r²SCAN run on Ca2O12SeSn2Te (space group #5) finished: calculated energy gap = 3.1 eV
HSE06 run on Cd5Se3Te2(010) slab (space group #160), film thickness 4.4 Å finished: calculated energy gap = 2.7 eV; vs lab value: CdSe0.6Te0.4 (hexagonal, P63mc): band gap 1.55 eV (film, optical absorption)
HSE06 run on LaO3Y(10-11) slab (space group #191), film thickness 12.1 Å finished: calculated energy gap = 3.5 eV
PBEsol run on CdMg2Se5Zn2(100) slab (space group #119), film thickness 4.1 Å finished: calculated energy gap = 2.3 eV